First-principles data

## tetragonal BaTiO3 (P4mm), +3% biaxial strain in the (100) plane
GW (G0W0@LDA) results
calculated band gap: 3.45 eV
expt.: unstrained BaTiO3 (tetragonal, P4mm): band gap 3.3 eV

## shandite-type Rh3Pb2Se2
r²SCAN results
lattice constant a: 5.774 Å
lattice constant c: 14.63 Å
density: 10.39 g/cm³
mean distance to the nearest neighbour: 2.568 Å
expt.: a = 5.721 Å (293 K, X-ray diffraction), density 10.63 g/cm³ (experimental density)

## alpha-Zr (P63/mmc)
GGA-PBE results
elastic constant C33: 164.6 GPa
elastic constant C44: 25.71 GPa
Poisson's ratio (Hill average): 0.338
longitudinal speed of sound in a polycrystal: 4.638 km/s
transverse speed of sound in a polycrystal: 2.296 km/s
elastic Debye temperature: 268.3 K
expt.: C33 164.8 GPa (hcp, single crystal, 298 K), C44 32.1 GPa (α, single crystal), Poisson's ratio 0.33 (α, hcp, polycrystal), longitudinal speed of sound 4.65 km/s (polycrystal, 293 K), transverse speed of sound 2.25 km/s (polycrystal, 293 K), Debye temperature 290 K (hexagonal)

## AuAgMg2 (P4/mmm)
optB88-vdW results
density of states at the Fermi level: 0.272 states/eV per atom
mean Fermi velocity: 12.22 10⁵ m/s

## RbWO3 (Pm-3m)
GGA-PBE results
remark: doubtful
density of states within about 0.2 eV of the Fermi level: 0.208 states/eV per atom

## PbZnS2 (P-6m2)
rev-vdW-DF2 results
volume: 27.6 Å³/atom

## Cd2SeTe (P-3m1)
GGA-PBE results
formation energy: -0.38 eV/atom

## ordered Ga0.25Al0.75As (P-3m1)
r2SCAN+rVV10 results
density of states within about 0.2 eV of the Fermi level: 0.254 states/eV per atom

## ordered Sn0.5Si0.5O2 (F-43m)
PBE0@PBE results
calculated smallest direct gap: 5.466 eV

## ZnSnPSb (Pmm2)
MACE-MPA-0 (machine-learned potential) results
volume: 27.5 Å³/atom

## Hf2GeSiO8 (I-4m2)
mBJ results
calculated smallest direct gap: 6.735 eV

## TaCrMo2N4 (P-6m2)
LDA results
density of states within about 0.2 eV of the Fermi level: 0.461 states/eV per atom

## NiAs-type ScTe (P6_3/mmc), +2% biaxial strain in the (0001) plane
GGA-PBE results
density of states within about 0.2 eV of the Fermi level: 0.802 states/eV per atom
energy relative to the unstrained cell: 3.405 meV/atom
mean in-plane stress, positive in tension: 1.114 GPa

## PrLiOS (P4/nmm)
CHGNet 0.3.0 (machine-learned potential) results
shear modulus (Hill average): 21.29 GPa
Young's modulus (Hill average): 57.13 GPa
elastic constant C11: 106.7 GPa
elastic constant C12: 48.41 GPa
elastic constant C13: 44.02 GPa
elastic constant C33: 69.01 GPa

## Al2AsBi (P3m1)
PBE+D3(BJ) results
formation energy: -0.06 eV/atom

## RuNi2Si6 (I4/mmm), at 4.5 GPa
GGA-PBEsol results
density of states within about 0.2 eV of the Fermi level: 0.281 states/eV per atom